C20H18N4 (P-1, #2) / r2SCAN+rVV10 / volume per atom 9.2 Å^3/atom [measured: volume 9.88 Å³/atom (296 K, diffraction)]
Fr2Cu2HfSe4 (C222, #21) / r2SCAN+rVV10 / volume per atom 28.7 Å^3/atom
KRa4F10 (I4/m, #87) / r2SCAN / volume per atom 21.4 Å^3/atom
Ag2BiAlSe4 (Pmn21, #31) / r2SCAN+rVV10 / volume per atom 26.8 Å^3/atom
Tl3Cr2NpSe6 (C2/m) / r2SCAN+rVV10 / volume per atom 25.1 Å^3/atom
CsLuBeSe3 (Cmcm, #63) / r2SCAN+rVV10 / volume per atom 27.6 Å^3/atom
MnTeF2 (R-3m) / r2SCAN+U+rVV10 / volume per atom 20.5 Å^3/atom
Zr2PtAuAl2 (P-6m2) / r2SCAN / volume per atom 18.0 Å^3/atom
C13H16Ru (P-1) / r2SCAN+rVV10 / volume per atom 8.2 Å^3/atom [measured: volume 8.54 Å³/atom (100 K, diffraction)]
Na2Co(SeO4)2 (P-1, #2) / r2SCAN+U / volume per atom 13.7 Å^3/atom
C4H8ClF2NO2 (P21/c, #14) / r2SCAN+rVV10 / volume per atom 9.0 Å^3/atom [measured: volume 9.47 Å³/atom (223 K, diffraction)]
Mg6MnN5 (P63/mcm, #193) / r2SCAN / volume per atom 12.2 Å^3/atom